Simulation summary

| formula | symmetry | system | functional | remark | highest zone-center phonon frequency [cm-1] | measured |
|---|---|---|---|---|---|---|
| AlCdInO4 | R3m, rhombohedral | at the lattice parameters of MgInAlO4 | PBE | without LO-TO splitting | 820 | - |
| ordered Ga0.5Al0.5Sb | R3m, rhombohedral | - | CHGNet 0.3.0+D3(BJ) (machine-learned potential) | without LO-TO splitting | 280 | - |
| BiBrInP | - | two-dimensional crystal, biaxially strained in plane by +2% | LDA | without LO-TO splitting | 253 | - |
| BaCaHf2O6 | P4/mmm, tetragonal | - | PBE | without LO-TO splitting | 788 | - |
| Cl2YZr | - | two-dimensional crystal | r2SCAN | without LO-TO splitting | 300 | - |
| chalcopyrite CuInSe2 | - | - | r2SCAN | without LO-TO splitting | 211 | highest zone-centre phonon = 212 cm⁻¹ (unpolarised far-infrared reflectivity) |
| BiCu2InO4 | P2/m, monoclinic | - | PBE | without LO-TO splitting | 607 | - |
| full-Heusler AlFe2V | - | -4.5% uniaxial strain parallel to [001] | PBEsol | without LO-TO splitting | 428 | - |
| 4H-Cu | P63/mmc | +1.5% uniaxial strain along [11-20] | PET-OMat-S (machine-learned potential) | without LO-TO splitting | 246 | - |
| GaInPSb | R3m, rhombohedral | at the lattice parameters of InGaAsSb | MACE-MPA-0 (machine-learned potential) | without LO-TO splitting | 294 | - |
| HfN3RuV | I4mm, tetragonal | - | PET-OMat-S (machine-learned potential) | without LO-TO splitting | 673 | - |
| α-Sn | Fd-3m | - | PBE | without LO-TO splitting | 176 | Sn (alpha-Sn, diamond structure, Fd-3m): highest zone-centre phonon = 197 cm⁻¹ (film, Raman spectroscopy) |
| Co2Ni2Si7Sn | Fmm2, orthorhombic | - | PET-OMat-S (machine-learned potential) | without LO-TO splitting | 390 | - |
| BaHf2O6Sr | Amm2, orthorhombic | - | PBEsol | without LO-TO splitting | 775 | - |
| Mo2S5Se3W2 | P3m1, trigonal | biaxially strained by +3.6% in the (0001) plane | rVV10 | without LO-TO splitting | 401 | - |
| CoSiV | F-43m, cubic | biaxially strained by -3% in the (001) plane | PBEsol | without LO-TO splitting | 407 | - |
| HgMoTa2 | Fm-3m, cubic | - | PBEsol | without LO-TO splitting | 188 | - |
| HfGeO4 | P-4m2 | on the lattice of HfSnO4 | PBE | without LO-TO splitting | 625 | - |
| willemite-II N4Si3 | - | - | LDA | without LO-TO splitting | 933 | N4Si3 (P63/m): highest zone-centre phonon = 1047 cm⁻¹ (Raman) |
| Lu3In2N5 | C2/m | - | SevenNet-l3i5 (machine-learned potential) | without LO-TO splitting | 545 | - |
| W2VSi3 | Cm | - | PET-OMAD-S (machine-learned potential) | without LO-TO splitting | 446 | - |
| Al2Ge2La | P-3m1, trigonal | - | PET-MAD-S 1.6 (machine-learned potential) | without LO-TO splitting | 296 | - |
| CSnTlV | P3m1, trigonal | - | PET-OMat-S (machine-learned potential) | without LO-TO splitting | 797 | - |
| AgAlAs2P2 | C2, monoclinic | under 0.5 GPa pressure | PBEsol | without LO-TO splitting | 398 | - |
| CaAgZn2 | Fm-3m | - | PBE | without LO-TO splitting | 246 | - |
| rock-salt TiN | Fm-3m | +1.5% biaxial strain in the (110) plane, other dimensions held | GFN1-xTB (tight binding) | without LO-TO splitting | 263 | - |
| InMg | P4/mmm, tetragonal | biaxially strained by -2% in the (110) plane | PET-OMat-S (machine-learned potential) | doubtful: it relaxed to a cell whose proportions differ from the given one's by over 8%; without LO-TO splitting | 196 | - |
| ordered Sc0.5In0.5N | P4/nmm, tetragonal | - | PBE | without LO-TO splitting | 572 | - |
| BMn2Si | Pmn21, orthorhombic | - | MACE-MPA-0 (machine-learned potential) | without LO-TO splitting | 567 | - |
| As5GaSr6 | P63/mcm, hexagonal | - | PET-OMAD-S (machine-learned potential) | without LO-TO splitting | 276 | - |
| SnSi3 | R-3m | - | GFN1-xTB (tight binding) | without LO-TO splitting | 544 | - |
| AsCd2Cl | P-6m2, hexagonal | - | PET-OMat-S (machine-learned potential) | without LO-TO splitting | 144 | - |